crystal; space group; case; theory; remark; result; measured
Sc₂InGaN₄; I4/mmm; -; DFT (PBE); -; formation energy from the elements -0.80 eV atom⁻¹; -
Cd2ZnTe3; P3m1; -; hybrid DFT (HSE06); -; theoretical lowest direct bandgap 1.637 eV; -
Mn2CoNi; P4/mmm; (110) surface, 6.1 Å film; DFT-LDA; -; E_vac − E_F 4.38 eV; -
RbVCl₃; P6₃/mmc; -; DFT (r2SCAN); -; largest local magnetic moment (spin contribution) 2.650 μ_B; ordered moment = 2.31 μB (for V, extrapolated to 0 K, by neutron scattering)
In2Al3P4As; Imm2; (100) surface, 4.0 Å film; HSE06@PBE; -; CBM depth below vacuum 3.44 eV; -
LaCoO3; R-3c; Fe substituting for Co, 1 in 8; DFT (PBEsol); -; substitution energy E_sub -1.05 eV; -
Pb₄SnSe₅(110) slab; I4/mmm; 12.1 Å film; PET-OMat-S (machine-learned potential); -; specific surface energy 0.12 J m-2; -
In₂GaSb₃; Imm2; -; MACE-MPA-0 (machine-learned potential); -; "Voigt–Reuss–Hill shear modulus 20.30 GPa; polycrystalline Young's modulus (Hill) 52.74 GPa; polycrystalline Poisson's ratio ν (Hill average) 0.299; empirically estimated Vickers hardness 3.066 GPa; longitudinal sound velocity v_l (polycrystalline) 3.610 km s⁻¹; isotropic aggregate V_S 1.933 km s⁻¹"; -
W₃MoB₈; P3m1; neutral N interstitial defect, 48-atom cell, from the pure elements; DFT (PBE); -; E_f 3.41 eV; -
SnSi₃; P-4m2; -; PET-OMAD-S (machine-learned potential); -; average volume per atom 23.2 A^3/atom; -
Ge3Si3N8; P-6; O substituting for N (next to 3 Ge), 6.25% O; DFT (PBE); -; "length of lattice vector a 7.953 Å; c lattice constant 3.020 Å; mean dopant-site bond length (CN = 3) 1.945 Å; relative change in volume per atom 1.870 %"; -
La₂O₃; P6/mmm; N on the O site, 1 in 18; DFT (PBE); -; substitution energy E_sub 5.38 eV; -
ZnSiN2; R3m; (11-20) surface, 9.3 Å film; PBE+D3(BJ); -; ionization potential 5.41 eV; -
Ge₄Te₃Se; -; Sb on the Te site (site 2 of 2) in a sheet, 8.33% Sb; DFT (PBE); doubtful: the k-mesh, or the interpolation on it, may be too coarse; "thickness d from the bottommost to the topmost atom 3.278 Å; mean dopant-site bond length (CN = 5) 2.939 Å; ΔA_atom/A_atom -1.537 %"; -
ScInAl₂O₆; R3; Sn on the Al site (site 1 of 2), 1 in 8; HSE03; doubtful; "total spin magnetic moment of the cell 0.000 μ_B; largest local magnetic moment (spin contribution) 0.000 μ_B"; -
HgZn3S4; P3m1; neutral Hg-on-Zn antisite (site 1 of 6), 48-atom cell; DFT (PBEsol); -; "mean radial displacement of the defect's first coordination shell (positive outward) 0.177 Å; largest displacement of a host atom 0.231 Å"; -
Ge4BiSb3Se10; Pm; -; PET-OMat-S (machine-learned potential); -; average volume per atom 27.6 A^3/atom; -
gamma′-Cu₃Al(100) slab; -; 8.3 Å film; DFT (r2SCAN); -; "avg. NN distance r_NN 2.530 Å; film thickness measured between the outermost atomic centers 6.423 Å; closest atom–atom distance 2.523 Å"; -
1T-TiTe₂; -; two-dimensional crystal, 1 layer; PBE+D3(BJ); -; cleavage energy 0.63 J m-2; -
theta-Al₂O₃(100) slab; -; 17.4 Å film; PBE0@PBE; -; CBM depth below vacuum 1.83 eV; Al2O3 (phase not stated): electron affinity = 1.92 eV
In₂AlN₃(010) slab; Imm2; 10.2 Å film; DFT (PBEsol); -; specific surface energy 1.65 J m-2; -
LaScTa2O8; Cm; -; HSEsol; doubtful: it includes the strain energy of another functional's geometry; alloy formation enthalpy from the Cmc21 parent compounds LaTaO₄ and ScTaO₄ 14.41 meV/atom; -
W₂SSe₃; P-1; neutral Se-site vacancy (site 3 of 3), 24-atom cell, from the pure elements; DFT-LDA; doubtful: it includes the strain energy of another functional's geometry; E_f 3.23 eV; -
rutile VO2; P42/mnm; (001) surface, 5.6 Å film; DFT (r2SCAN); doubtful: it includes the strain energy of another functional's geometry; specific surface energy 1.27 J m-2; -
InAlO₃; P6₃/mmc; neutral F interstitial defect, 30-atom cell, from the pure elements; DFT (PBE); -; E_f -0.26 eV; -
VTaNbC₃; P3m1; Hf on the vanadium site, 1 in 4; DFT (r2SCAN); -; "length of lattice vector a 3.133 Å; c lattice constant 7.620 Å; mean dopant-site bond length (CN = 6) 2.226 Å; relative change in volume per atom 2.940 %"; -
MnFeGe₂; P2₁; -; DFT (PBEsol); -; closest atom–atom distance 2.351 Å; -
ScAlN₂; R-3m; Zr on the Sc site, under +2% of biaxial strain in the (0001) plane ({111} on the underlying cubic axes), 1 in 8; DFT (PBEsol); doubtful: it includes the strain energy of another functional's geometry; substitution energy E_sub 0.19 eV; -
Al₄As₃Sb; Cm; -; WC; doubtful: it includes the strain energy of another functional's geometry; formation energy from the elements -0.35 eV atom⁻¹; -
YLu₂ScO₆; R3; -; DFT (PBEsol); -; "reciprocal of the direction-averaged inverse hole effective mass 1.210 mₑ; highest Γ-point phonon frequency of the simulation cell 622.7 cm^-1; alloy formation enthalpy from the R3 parent compounds YSc₃O₆ and YLu₃O₆ 4.879 meV/atom; Voigt–Reuss–Hill shear modulus 73.84 GPa; polycrystalline Young's modulus (Hill) 186.9 GPa; stiffness matrix element C11 282.8 GPa"; -
Al₈Te₄SeS₃; -; neutral Al-site vacancy (site 3 of 4) in a sheet, 32-atom cell; DFT (r2SCAN); doubtful; E_vac − E_F 5.01 eV; -
Cd₂ZnS₂Se; P3m1; Ga on the Zn site, 1 in 4; DFT (PBEsol); doubtful: it includes the strain energy of another functional's geometry; substitution energy E_sub 0.72 eV; -